Calculated properties

AuAg4O4 [I4/m] by r²SCAN (remark: metallic, and in good metals electrons carry most of the heat) → bulk over shear modulus 6.29, longitudinal sound speed 3.53 km/s, transverse sound speed 1.28 km/s, mean sound speed 1.45 km/s, Debye temperature 181 K, minimum lattice thermal conductivity 0.59 W/(m K)
CaZn4Ge2 [P2/m] by r²SCAN (remark: metallic, and in good metals electrons carry most of the heat) → bulk over shear modulus 2.42, longitudinal sound speed 4.32 km/s, transverse sound speed 2.23 km/s, mean sound speed 2.50 km/s, Debye temperature 285 K, minimum lattice thermal conductivity 0.72 W/(m K)
Fe2Ca3Si3O12 [Ia-3d] by r²SCAN+U → bulk over shear modulus 1.77, longitudinal sound speed 8.42 km/s, transverse sound speed 4.78 km/s, mean sound speed 5.32 km/s, Debye temperature 712 K, minimum lattice thermal conductivity 2.0 W/(m K); vs experimental value: longitudinal speed of sound 8.51 km/s (andradite (garnet)), transverse speed of sound 4.85 km/s (andradite (garnet)), mean speed of sound 5.386 km/s (measured elastic constants), Debye temperature 721 K (from elastic constants, measured elastic constants)
VSb2O5 [Pnma] by r²SCAN+U → bulk over shear modulus 1.08, longitudinal sound speed 3.40 km/s, transverse sound speed 2.19 km/s, mean sound speed 2.40 km/s, Debye temperature 290 K, minimum lattice thermal conductivity 0.71 W/(m K)
PtZrHf2 [P4/mmm] by r²SCAN (remark: metallic, and in good metals electrons carry most of the heat) → bulk over shear modulus 2.23, longitudinal sound speed 3.99 km/s, transverse sound speed 2.12 km/s, mean sound speed 2.36 km/s, Debye temperature 259 K, minimum lattice thermal conductivity 0.62 W/(m K)
ZnAg2Mg3Y3 [P-62m] by r²SCAN (remark: metallic, and in good metals electrons carry most of the heat) → bulk over shear modulus 2.48, longitudinal sound speed 4.35 km/s, transverse sound speed 2.23 km/s, mean sound speed 2.49 km/s, Debye temperature 260 K, minimum lattice thermal conductivity 0.60 W/(m K)
Ca2PdAg [P21/m] by r²SCAN (remark: metallic, and in good metals electrons carry most of the heat) → bulk over shear modulus 2.31, longitudinal sound speed 3.84 km/s, transverse sound speed 2.01 km/s, mean sound speed 2.25 km/s, Debye temperature 229 K, minimum lattice thermal conductivity 0.51 W/(m K)
Ti5VC3 [C2/m] by r²SCAN (remark: metallic, and in good metals electrons carry most of the heat) → bulk over shear modulus 1.69, longitudinal sound speed 8.77 km/s, transverse sound speed 5.04 km/s, mean sound speed 5.60 km/s, Debye temperature 714 K, minimum lattice thermal conductivity 1.9 W/(m K)
Zr3Pt4 [R-3] by r²SCAN (remark: metallic, and in good metals electrons carry most of the heat) → bulk over shear modulus 4.91, longitudinal sound speed 4.17 km/s, transverse sound speed 1.67 km/s, mean sound speed 1.89 km/s, Debye temperature 214 K, minimum lattice thermal conductivity 0.60 W/(m K)
Pt3NiB2 [Pm] by r²SCAN (remark: metallic, and in good metals electrons carry most of the heat) → bulk over shear modulus 3.34, longitudinal sound speed 4.50 km/s, transverse sound speed 2.08 km/s, mean sound speed 2.34 km/s, Debye temperature 303 K, minimum lattice thermal conductivity 0.91 W/(m K)
Co4InGe6 [I-42m] by r²SCAN (remark: metallic, and in good metals electrons carry most of the heat) → bulk over shear modulus 2.02, longitudinal sound speed 5.39 km/s, transverse sound speed 2.94 km/s, mean sound speed 3.28 km/s, Debye temperature 397 K, minimum lattice thermal conductivity 1.0 W/(m K)
Sn2GaSr2 [C2/m] by r²SCAN (remark: metallic, and in good metals electrons carry most of the heat) → bulk over shear modulus 1.78, longitudinal sound speed 3.55 km/s, transverse sound speed 2.01 km/s, mean sound speed 2.23 km/s, Debye temperature 213 K, minimum lattice thermal conductivity 0.43 W/(m K)